Calculated properties

Within MACE-MPA-0 (machine-learned potential), CrPt₆Ga in P4/mmm is found to have a cell volume per atom of 15 Å3/atom.
Ba6MoWO12 in R-3 (-1% biaxial strain in the (10-10) plane) was studied in GGA-PBEsol (remark: doubtful), where its CBM effective mass equals 1.57 m0.
Within HSEsol, Sc2GaSb in Cmcm is found to have a density of states within about 0.2 eV of the Fermi energy of 0.325 states/eV per atom.
LiNbO3-type magnesium titanate in R3c (under uniaxial strain of +2.25% in the [11̄00] direction) was studied in r²SCAN, where its cell volume per atom equals 10 Å3/atom. In experiments on unstrained MgTiO3 (R-3), the volume is 10.25 Å³/atom (diffraction).